GaAl5N5Sb in P3m1 ((0001)-plane biaxial strain: +0.75%) was studied in rev-vdW-DF2, where its atomic volume equals 13 A^3/atom.
Within SevenNet-0+D3(BJ) (machine-learned potential), C2H4O2SSe in Pc (-1% uniaxial strain along [010]) is found to have an atomic volume of 12 A^3/atom. As measured, unstrained C2H4O2SSe (Pc) has a volume of 11.87 Å³/atom (173 K, diffraction).
Within r²SCAN, Hf3Zr3PtSb2 in P-62m ((11-20)-plane biaxial strain: -1%) is found to have an atomic volume of 21 A^3/atom.
Fe6Co in R-3m (at 3 GPa) was studied in MACE-MPA-0 (machine-learned potential), where its atomic volume equals 12 A^3/atom.
α-triphosphorus pentanitride in C2/c was studied in r²SCAN, where its atomic volume equals 12 A^3/atom. Experiment gives P3N5 (Imm2) a volume of 9.25 Å³/atom (diffraction).
Within PET-OMat-S (machine-learned potential), Sr3Tl in P4/mmm is found to have an atomic volume of 45 A^3/atom.
ordered K0.5Rb0.5CdIrCl6 in C2 was studied in GGA-PBEsol, where its atomic volume equals 28 A^3/atom.
Within PET-MAD-S 1.6 (machine-learned potential), Ti6MnCo in Pmmm is found to have an atomic volume of 15 A^3/atom.
Ba2LaRuO6 in R-3 was studied in MACE-MPA-0+D3(BJ) (machine-learned potential), where its atomic volume equals 16 A^3/atom. Experimentally, Ba2LaRuO6 (P-1) has a volume of 15.59 Å³/atom (diffraction).
Within r2SCAN+D3(BJ), ZrPtSSe3 in Pm is found to have an atomic volume of 22 A^3/atom.
Within vdW-DF2, ordered In0.25Al0.75Sb0.5As0.5 in R3m is found to have an atomic volume of 31 A^3/atom.
Within GGA-PBEsol, TiTaW3 in Fmm2 is found to have an atomic volume of 16 A^3/atom.
Cr5Ga2C3 in R-3m was studied in GGA-PBEsol, where its atomic volume equals 10 A^3/atom.
CsRbNiC2 in P-6m2 was studied in r²SCAN, where its atomic volume equals 26 A^3/atom.
Within GGA-PBEsol, Ir2CuZn5 in I4/mmm is found to have an atomic volume of 13 A^3/atom.
SrMoAsO2 in P4/mmm was studied in r²SCAN, where its atomic volume equals 16 A^3/atom.
Within SevenNet-l3i5 (machine-learned potential), ordered Hf0.5Ti0.5ZrPtSi3 in Cm is found to have an atomic volume of 17 A^3/atom.
C4H6Cl10Ge4 in P-1 was studied in r2SCAN+D3(BJ), where its atomic volume equals 19 A^3/atom.
Within PET-OMAD-S (machine-learned potential), ordered Sr0.5Ca0.5CuAs in P-3m1 (-0.75% uniaxial deformation along [0001]) is found to have an atomic volume of 20 A^3/atom.
Within GGA-PBEsol, PaRu2In in Fm-3m ((001)-plane biaxial strain: -1.6%) is found to have an atomic volume of 18 A^3/atom.
Within CHGNet 0.3.0 (machine-learned potential), Ag2InSbSe4 in I-4m2 (-0.5% biaxial strain in the (001) plane) is found to have an atomic volume of 24 A^3/atom.
Pd4Cu3Sn2 in C2/m was studied in r²SCAN, where its atomic volume equals 15 A^3/atom.
InGeSb in R3m was studied in r²SCAN, where its atomic volume equals 28 A^3/atom.
Within MACE-MPA-0 (machine-learned potential), Zn6Te5O in I222 is found to have an atomic volume of 23 A^3/atom.
Pt2Al in I4/mmm was studied in GGA-PBEsol, where its atomic volume equals 14 A^3/atom.
Within r²SCAN, CsLuCl2Br2 in R3m is found to have an atomic volume of 34 A^3/atom.
ordered Cd0.25Zn0.75S0.75Se0.25 in P3m1 was studied in LDA, where its atomic volume equals 20 A^3/atom.
Within GGA-PBEsol, Hf2Nb3MoN6 in Amm2 is found to have an atomic volume of 11 A^3/atom.
Nb2AlN in P6_3/mmc ((10-10)-plane biaxial strain: +2.4%) was studied in MACE-MPA-0 (machine-learned potential), where its atomic volume equals 14 A^3/atom.
BaAl in P-1 was studied in GGA-PBEsol, where its atomic volume equals 34 A^3/atom.
Within r²SCAN, Al8N2AsP3Sb2 in C2 is found to have an atomic volume of 19 A^3/atom.
BaCa2Cd in Cmcm was studied in GGA-PBEsol, where its atomic volume equals 39 A^3/atom.